* trigonal BiTiSbO6 in P312: DFT (r2SCAN) electronic permittivity 5.40, refractive index 2.32, birefringence 0.066, reflectance below the gap 0.159, electronic polarisability 16.7 Å³ per formula unit, highest polar longitudinal frequency 706 cm-1
* HgIn2S4 thiospinel: DFT (r2SCAN) electronic permittivity 7.70, ionic permittivity 10.3, refractive index 2.77, birefringence 0.000, reflectance below the gap 0.221, electronic polarisability 27.0 Å³ per formula unit
* orthorhombic Rb2Ga2P2S9 in Pmn21: hybrid DFT (HSE06) electronic permittivity 3.79, refractive index 1.95, birefringence 0.034, reflectance below the gap 0.103, electronic polarisability 46.4 Å³ per formula unit
* BaLa2S4 in I-42d: hybrid DFT (HSE06) electronic permittivity 6.26, refractive index 2.50, birefringence 0.026, reflectance below the gap 0.184, electronic polarisability 27.0 Å³ per formula unit
* trigonal CaInAlF6 in P312: hybrid DFT (HSE06) electronic permittivity 2.23, refractive index 1.49, birefringence 0.009, reflectance below the gap 0.039, electronic polarisability 10.5 Å³ per formula unit
* CNAS (Ca3Al3NbSi2O14): hybrid DFT (HSE06) electronic permittivity 3.05, refractive index 1.75, birefringence 0.046, reflectance below the gap 0.074, electronic polarisability 26.4 Å³ per formula unit
* monoclinic Ca2CrVO6 in P21/c: r2SCAN+U and HSE06 electronic permittivity 6.11, ionic permittivity 34.6, refractive index 2.47, birefringence 0.031, reflectance below the gap 0.180, electronic polarisability 16.0 Å³ per formula unit
* tetragonal Ga2GeTe4 in I-4: r2SCAN and r2SCAN+rVV10 electronic permittivity 11.5, ionic permittivity 4.59, refractive index 3.39, birefringence 0.341, reflectance below the gap 0.297, electronic polarisability 42.8 Å³ per formula unit
* Mg2TaVO6 in R3: hybrid DFT (HSE06) electronic permittivity 4.14, refractive index 2.04, birefringence 0.016, reflectance below the gap 0.116, electronic polarisability 12.9 Å³ per formula unit
* orthorhombic SrAl2(PO4)2F2 in P212121: hybrid DFT (HSE06) electronic permittivity 2.51, refractive index 1.58, birefringence 0.027, reflectance below the gap 0.051, electronic polarisability 13.7 Å³ per formula unit
* orthorhombic NH4MnPO4·H2O in Pnma: r2SCAN+U+rVV10 and HSE06 (remark: has imaginary modes) electronic permittivity 2.57, refractive index 1.60, birefringence 0.041, reflectance below the gap 0.054, electronic polarisability 9.91 Å³ per formula unit, highest polar longitudinal frequency 3590 cm-1
* tetragonal MgHg4S5 in I-4m2: r2SCAN and r2SCAN+rVV10 electronic permittivity 8.32, ionic permittivity 8.74, refractive index 2.88, birefringence 0.177, reflectance below the gap 0.235, electronic polarisability 42.2 Å³ per formula unit
* orthorhombic InBr2 in Pnna: hybrid DFT (HSE06) electronic permittivity 3.91, refractive index 1.98, birefringence 0.080, reflectance below the gap 0.108, electronic polarisability 12.2 Å³ per formula unit
* tetragonal CaF2 in P42/mnm: hybrid DFT (HSE06) electronic permittivity 1.96, refractive index 1.40, birefringence 0.029, reflectance below the gap 0.028, electronic polarisability 2.74 Å³ per formula unit [experimental value: CaF2 (Fm-3m): refractive index 1.434 (at 589 nm), size of the birefringence 0.0025 (evaporated film, from columnar microstructure, optic axis normal to film); CaF2 (fluorite, Fm-3m): electronic permittivity 2.06 (at optical frequencies)]
* monoclinic MnScF7 in P21: hybrid DFT (HSE06) electronic permittivity 2.65, refractive index 1.63, birefringence 0.029, reflectance below the gap 0.057, electronic polarisability 9.14 Å³ per formula unit
* monoclinic Sr2Bi2O5 in P21/m: hybrid DFT (HSE06) electronic permittivity 3.94, refractive index 1.98, birefringence 0.155, reflectance below the gap 0.109, electronic polarisability 20.2 Å³ per formula unit
* TlIO3 in R3m: DFT (r2SCAN) electronic permittivity 4.28, ionic permittivity 20.0, refractive index 2.07, birefringence 0.159, reflectance below the gap 0.121, electronic polarisability 11.6 Å³ per formula unit [experimental value: TlIO3 (phase not stated): refractive index 1.96 (at 1064 nm, in the basal plane, 298 K)]
* triclinic SrZnNi(PO4)2 in P-1: r2SCAN+U and HSE06 electronic permittivity 2.91, ionic permittivity 5.62, refractive index 1.71, birefringence 0.049, reflectance below the gap 0.068, electronic polarisability 14.2 Å³ per formula unit
* monoclinic ScVO2(SeO3)2 in P21/c: hybrid DFT (HSE06) electronic permittivity 3.35, refractive index 1.83, birefringence 0.119, reflectance below the gap 0.086, electronic polarisability 18.4 Å³ per formula unit
* monoclinic FeSbO2F2 in C2/c: hybrid DFT (HSE06) electronic permittivity 4.18, refractive index 2.05, birefringence 0.345, reflectance below the gap 0.118, electronic polarisability 9.78 Å³ per formula unit
* AlNbO4 in P2/c: DFT (r2SCAN) electronic permittivity 4.63, ionic permittivity 17.4, refractive index 2.15, birefringence 0.189, reflectance below the gap 0.134, electronic polarisability 7.87 Å³ per formula unit
* orthorhombic Bi2TiO5 in Cmc21: DFT (r2SCAN) electronic permittivity 5.09, ionic permittivity 28.2, refractive index 2.26, birefringence 0.012, reflectance below the gap 0.149, electronic polarisability 17.1 Å³ per formula unit
* rhombohedral Cs4KLiGa2F12 in R-3m: hybrid DFT (HSE06) electronic permittivity 2.15, refractive index 1.47, birefringence 0.006, reflectance below the gap 0.036, electronic polarisability 23.3 Å³ per formula unit
* orthorhombic C13H14Cl2CoN2 in Imm2: hybrid DFT (HSE06) electronic permittivity 3.04, refractive index 1.74, birefringence 0.168, reflectance below the gap 0.073, electronic polarisability 30.1 Å³ per formula unit